DFT results

Crystal & Space group & Case & Functional & V/N [Å³ per atom] & experiment \\
\hline
ZnRh₂Pd & No. 119 & - & PBEsol & 14 & - \\
PdCo₂Mn & No. 99 & - & r²SCAN & 13 & - \\
Cd2SiO4 & Pbam & - & PBEsol & 11 & - \\
wurtzite zinc sulphide & - & uniaxial strain ∥ [1-100]: -4.5% & WC & 19 & unstrained ZnS (P63mc): volume = 19.81 Å³/atom (diffraction) \\
Al₂NP & No. 156 & - & PBEsol & 15 & - \\
Ti₅NbC₆ & No. 164 & uniaxial strain ∥ [0001]: +3% & PBEsol & 10 & - \\
Al₂In₂NAs₃ & No. 156 & - & r²SCAN & 22 & - \\
SbO₂At & No. 63 & - & r2SCAN+D3(BJ) & 20 & - \\
Li₃Fr₂Br₅ & No. 12 & - & PBEsol & 31 & - \\
CsPSSe₂ & No. 71 & uniaxial strain ∥ [100]: +0.8% & PET-OMAD-S (machine-learned potential) & 32 & - \\
GaNaRb₂I₄ & No. 10 & - & HSE06 & 43 & - \\
TaPd2 & Cmcm & -0.8% biaxial strain in the (001) plane & r²SCAN & 16 & unstrained TaPd2 (Immm): volume = 15.36 Å³/atom (diffraction) \\
CuAu-ordered In₀.₅Ga₀.₅Sb & - & (1,1) superlattice & r²SCAN & 32 & - \\
In₃LiBa & No. 119 & - & r²SCAN & 29 & - \\
Sn₂Ru₂LaY & No. 99 & - & MACE-MPA-0 (machine-learned potential) & 25 & - \\
KB₂SbO₆ & No. 148 & - & SevenNet-l3i5 (machine-learned potential) & 13 & KB2SbO6 (Cc): volume = 12.15 Å³/atom (293 K, diffraction) \\
Zn₃Ca₂SrBa₆ & No. 35 & biaxially strained by +1.5% in the (001) plane & PBEsol & 41 & - \\
ordered Ge₀.₅SiSn₀.₅C & No. 119 & - & r²SCAN & 15 & - \\
ordered Sn₀.₃Si₀.₇ & No. 119 & uniaxial strain ∥ [110]: +1.5% & PBEsol & 24 & - \\
Al₄CuAg & No. 123 & - & PBEsol & 17 & - \\
LaCo2NiC & P4/mmm & - & MS-PBEl & 13 & - \\
GeSn₆C & No. 156 & biaxially strained by -1.2% in the (0001) plane & PBEsol & 28 & - \\
Al2In2N2PAs & Pmm2 & -1% biaxial strain in the (100) plane & HSE06 & 17 & - \\
spinel zinc rhodium oxide & - & - & PET-MAD-S 1.6 (machine-learned potential) & 11 & volume = 11.12 Å³/atom (diffraction) \\